Calculated properties

We ran GGA-PBEsol on RuNi₂Pt₂Pd (space group P4mm) and found that its electronic density of states near the Fermi level (within about 0.4 eV) is 1.431 states/eV per atom, its spin polarization around the Fermi energy is -14.67 %, its maximum local spin moment is 0.589 μB and its energy relative to the I4̄m2 ordering is 4.200 meV/atom.
When C₈H₈O₂Te₂ (space group P1̄) ((001) in-plane biaxial strain of -1%) is calculated with r2SCAN+D3(BJ), the average volume per atom is 11.3 Å³/atom.
We ran GGA-PBEsol on Ti2SiGeO8 (space group I-4m2) and found that its real refractive index (193 nm) is 1.723, its Im(ñ) at 193 nm is 1.436, its orientationally averaged refractive index in the long-wavelength limit is 2.440 and its optical anisotropy Δn (ne − no) is 0.016.
When ordered Ga₀.₅Al₀.₅P₀.₇₅Sb₀.₂₅ (space group R3m) is calculated with GFN1-xTB (tight binding), the compression modulus is 69 GPa.
When W₂B (space group I4/mcm) (uniaxially strained by -0.75% along [001]) is calculated with MS-PBEl, the calculated bandgap energy is 0.00 eV. Measurements on unstrained W2B (I4/mcm) find a band gap of 0 eV (a metal, no gap).
When WNb2S6 (space group P-6m2) (at 0.5 GPa) is calculated with mTASK, the calculated bandgap energy is 0.00 eV.
We ran r²SCAN on K₂ScTlCl₆ (space group R3) (ordered R3 structure with 30% unlike-atom pairs) and found that its calculated bandgap energy is 3.93 eV.
We ran GGA-PBEsol on In4NP2Sb (space group P3m1) (P3m1 order with 40% unlike pairs) and found that its average volume per atom is 24.7 Å³/atom.
We ran r²SCAN on Sc₂CuAgO₄ (space group C2/m) (at 4.5 GPa) and found that its harmonic mean of the directional hole effective masses is 1.286 m_e.
When ordered Ga₀.₆₂₅Al₀.₃₇₅Se₀.₆₂₅S₀.₃₇₅ (space group P3m1) (uniaxially strained by +0.75% along [11̄00]) is calculated with HSE06+D3, the a-axis length is 3.702 angstrom, the lattice constant c is 32.59 angstrom, the density ρ is 3.970 g cm⁻³, the average nearest-neighbour interatomic distance is 2.403 angstrom, the distance from gallium to the closest atom in its first coordination shell is 2.358 angstrom and the longest center-to-vertex distance in the Ga coordination polyhedron is 2.495 angstrom.
When Sc₄MnRu (space group Pmmn) (with the lattice vectors of Ti₄MnRu) is calculated with GGA-PBEsol, the electronic density of states near the Fermi level (within about 0.4 eV) is 1.100 states/eV per atom, the spin polarization around the Fermi energy is -7.08 % and the maximum local spin moment is 0.238 μB.
When Cs₃RhF₆ (space group C2/m) (uniaxially strained by -2% along [010]) is calculated with GGA-PBEsol, the energy relative to the unstrained structure is 0.720 meV/atom and the stress along the uniaxial loading direction (positive for tension) is -0.456 GPa.
We ran PBEsol+D3(BJ) on post-perovskite Al₂O₃ (at 6 GPa) and found that its calculated bandgap energy is 4.92 eV. When Al2O3 (phase not stated) at ambient pressure is measured, the band gap is 8.7 eV (approximate value).
We ran MN15 on Ag2GeS3 (space group Cc) (+1.5% biaxial strain in the (001) plane) and found that its calculated bandgap energy is 3.12 eV. Experimentally, unstrained Ag2GeS3 (Cmc21) has a band gap of 1.98 eV (optical absorption edge).
When CrPt2Zn (space group P4/mmm) is calculated with r²SCAN, the average volume per atom is 14.3 Å³/atom.
When CoAu₂CuIn₂ (space group P3m1) is calculated with vdW-DF2, the calculated bandgap energy is 0.00 eV.
We ran GGA-PBEsol on Hf₃Ti₃CoSb₂ (space group P6̄2m) (with the lattice vectors of Hf₃Zr₃CoSb₂) and found that its compression modulus is 87 GPa.
We ran TM on LuMn₂B₆ (space group Immm) (remark: doubtful) and found that its 589 nm reflectivity is 53.39 %, its real refractive index (589 nm) is 2.632, its Im(ñ) at 589 nm is 3.066, its real refractive index (193 nm) is 2.011 and its Im(ñ) at 193 nm is 2.036.
We ran r²SCAN on SnHgZn₂S₄ (space group I4̄2m) and found that its harmonic mean of the directional hole effective masses is 1.410 m_e.
We ran HSE06 on Pb3SnS4 (space group C2/m) (C2/m order with 46% unlike pairs) and found that its average volume per atom is 26.1 Å³/atom.
When Pd2NiIn (space group P4/mmm) is calculated with MS1, the electronic density of states near the Fermi level (within about 0.2 eV) is 0.665 states/eV per atom, the average Fermi velocity is 3.177 10⁵ m/s, the spin polarization around the Fermi energy is -67.98 % and the maximum local spin moment is 0.776 μB.
We ran GGA-PBEsol on WTi2S6 (space group P-31m) (remark: doubtful) and found that its spin polarization around the Fermi energy is -8.20 %.
When ZrPt₃Ge₂Si₂ (space group Pm) is calculated with r²SCAN, the first-shell ⟨d⟩ at the Pt site is 2.721 angstrom.
When Mg2CdZnO4 (space group P3m1) is calculated with vdW-DF-cx, the calculated direct gap Eg,dir is 0.801 eV.